Calculated properties

MgSO$_{4}$ (space group Pmn2$_{1}$) was studied in GGA-PBEsol (remark: without LO-TO splitting), where its highest Γ-point phonon frequency equals 1185 cm-1. Experimentally, MgSO4 (Pnma) has a highest zone-centre phonon of 1256 cm⁻¹ (powder, Raman spectroscopy).
Rh$_{6}$SnSb (space group Fm-3m) was studied in TPSS, where its average volume per atom equals 15.1 Å³/atom.
Mo (space group Fd-3m) was studied in PBEsol+DMFT, where its highest long-lived on-site d-electron moment in the paramagnetic (PM) phase equals 0.318 μB, its largest instantaneous d-shell magnetic moment equals 1.866 μB and its quasiparticle mass enhancement equals 1.179.
Within GGA-PBEsol, La$_{4}$Ga$_{2}$O (space group I4/mmm) is found to have an elastic stiffness constant C$_{33}$ of 75.73 GPa, an elastic stiffness constant C$_{44}$ of 9.06 GPa, a Voigt-Reuss-Hill Poisson ratio ν$_{VRH}$ of 0.354, a polycrystalline longitudinal sound velocity of 3.705 km s⁻¹, a v$_{t}$ (polycrystal) of 1.761 km s⁻¹ and a Debye temperature (elastic) of 197.9 K.
Within r²SCAN, ordered Mg$_{0.5}$Zn$_{0.5}$O (space group P-6m2) (+2.4% uniaxial strain along [1-100]) is found to have a cell parameter a of 3.522 Å, a lattice parameter c of 4.255 Å, a D$_{calc}$ of 4.506 g/cm^3, an average nearest-neighbor distance of 2.014 Å, a shortest Mg–X distance (X in the first shell) of 2.013 Å and a first-shell Mg bond distance (max.) of 2.128 Å.
Within DFT-LDA, Sc6SiGeC2 (space group Fm-3m) is found to have a v$_{t}$ (polycrystal) of 4.861 km s⁻¹ and a Debye temperature (elastic) of 627.8 K.
Within SevenNet-l3i5 (machine-learned potential), NbVN2 (space group Imm2) (+1.2% uniaxial strain along [001]) is found to have a total energy per atom referenced to zero strain of 1.122 meV/atom and an applied uniaxial stress (σ > 0 for tension) of 2.978 GPa.
Within GGA-PBEsol, Cs2KRbPt2C4 (space group Cm) (remark: doubtful) is found to have an ε(0) of 13.6.
CaTa2O6 (space group P4/mmm) was studied in SOGGA (remark: doubtful), where its harmonic average of the effective mass of holes over crystal directions equals 1.440 m_0.
Within HSE, ZnSnAsSb (space group Cc) is found to have a calculated band gap of 0.43 eV.
CrB-type ZrSi (+2.4% uniaxial strain along [010]) was studied in HSE, where its average volume per atom equals 17.7 Å³/atom. In experiments on unstrained ZrSi (Cmcm), the volume is 17.49 Å³/atom (diffraction).
Within PBEsol+U, anti-CdI2-type Ti$_{2}$O is found to have an average volume per atom of 12.4 Å³/atom.
corundum V2O3 (space group R-3c) (-3% biaxial strain in the (10-10) plane) was studied in HSE (remark: doubtful), where its average volume per atom equals 9.8 Å³/atom. Measurements on unstrained V2O3 (R-3c) find a volume of 9.88 Å³/atom (diffraction).
CdO (space group Fm-3m) was studied in PET-OMAD-S (machine-learned potential), where its average volume per atom equals 13.0 Å³/atom. In the lab, it shows a volume of 12.94 Å³/atom (diffraction).
CsAlSe$_{2}$ (space group Ama2) (on the lattice of CsAlTe2) was studied in EV93, where its calculated minimum vertical band gap equals 2.682 eV.
Within GGA-PBEsol, zinc-blende InP (space group F-43m) is found to have a lattice thermal conductivity at 300 K, averaged over x, y and z of 66.41 W/(m·K) and an average lattice thermal conductivity of the isotopically pure crystal at 300 K of 67.14 W/(m·K). In the lab, it shows a thermal conductivity of 0.7 W/(cm K), or 70 W/(m K) (zincblende, 300 K).
LaScIn$_{2}$O$_{6}$ (space group R-3) was studied in PBEsol0, where its calculated minimum vertical band gap equals 5.141 eV.
Within PET-OMat-S (machine-learned potential), GaSe (space group P6$_{3}$/mmc) (remark: doubtful: it includes the strain energy of another functional's geometry) is found to have a ΔE (vs. R-3m phase) of 268.7 meV/atom.
Within r2SCAN+rVV10, VTe$_{2}$ (space group P-3m1) is found to have a magnetic moment of 0.44 μB/atom.
GaSn (space group C2/m) was studied in HSE (remark: doubtful: it relaxed to a cell whose proportions differ from the given one's by over 8%), where its DOS near E$_{F}$ (about ±0.2 eV) equals 0.405 states/eV per atom and its ⟨v$_{F}$⟩ equals 14.62 10⁵ m/s.
Within PET-OMat-S (machine-learned potential), Ba$_{3}$Sr$_{3}$P$_{3}$ICl$_{2}$ (space group Cm) is found to have an average volume per atom of 35.3 Å³/atom.
TaNbPd (space group P4/nmm) was studied in DFT-LDA, where its formation energy from the elements equals -0.27 eV/atom.
Within rVV10, FeO$_{4}$ (space group I-42m) (at 6 GPa) is found to have a lowest ω$_{opt}$(Γ) (< 0 if imaginary) of 114.8 cm-1.
Within MGGAC, Zn$_{3}$MoO$_{6}$ (space group R3) is found to have a calculated band gap of 2.16 eV.
Li$_{2}$ZnSiSe$_{2}$S$_{2}$ (space group C2) was studied in r²SCAN, where its incompressibility equals 44 GPa.
Within r²SCAN, Rb2VCl3F (space group Immm) (+2.4% uniaxial strain along [001], other dimensions held) (remark: not the ground state) is found to have a magnetic moment of 0.43 μB/atom.
Within r2SCAN+rVV10, Pb$_{2}$ZnO$_{2}$Br$_{2}$ (space group C2/m) (remark: without LO-TO splitting) is found to have a highest Γ-point phonon frequency of 564 cm-1.
Within rSCAN, TaZrWSi$_{6}$ (space group Fmm2) is found to have a DOS near E$_{F}$ (about ±0.2 eV) of 0.206 states/eV per atom.
Within r²SCAN, YZnSn2 (space group P4/nmm) (+1% biaxial strain in the (001) plane, other dimensions held) is found to have a DOS near E$_{F}$ (about ±0.2 eV) of 0.380 states/eV per atom, a total energy per atom referenced to zero strain of 2.336 meV/atom and a ⟨σ$_{∥}$⟩ (tension positive) of 1.587 GPa.
CrRh$_{4}$ (space group I4/m) was studied in GGA-PBEsol, where its DOS near E$_{F}$ (about ±0.2 eV) equals 1.131 states/eV per atom, its spin polarization near the Fermi level equals 9.98 %, its arithmetic mean of the Voigt and Reuss shear moduli equals 160.0 GPa, its VRH-averaged elastic modulus E equals 398.4 GPa, its elastic stiffness constant C$_{11}$ equals 452.1 GPa and its elastic stiffness constant C$_{12}$ equals 146.7 GPa.
Within GGA-PBEsol, Zr$_{4}$AuAlN$_{2}$ (space group P-6m2) is found to have a DOS near E$_{F}$ (about ±0.2 eV) of 0.509 states/eV per atom, an arithmetic mean of the Voigt and Reuss shear moduli of 74.67 GPa, a VRH-averaged elastic modulus E of 193.9 GPa, an elastic stiffness constant C$_{11}$ of 261.0 GPa, an elastic stiffness constant C$_{12}$ of 101.8 GPa and an elastic stiffness constant C$_{13}$ of 110.7 GPa.
Within PET-OMAD-S (machine-learned potential), Ag$_{2}$HgSbTe$_{4}$ (space group I-42m) is found to have an arithmetic mean of the Voigt and Reuss shear moduli of 8.87 GPa, a VRH-averaged elastic modulus E of 24.81 GPa, an elastic stiffness constant C$_{11}$ of 50.14 GPa, an elastic stiffness constant C$_{12}$ of 36.05 GPa, an elastic stiffness constant C$_{13}$ of 35.94 GPa and an elastic stiffness constant C$_{33}$ of 47.21 GPa.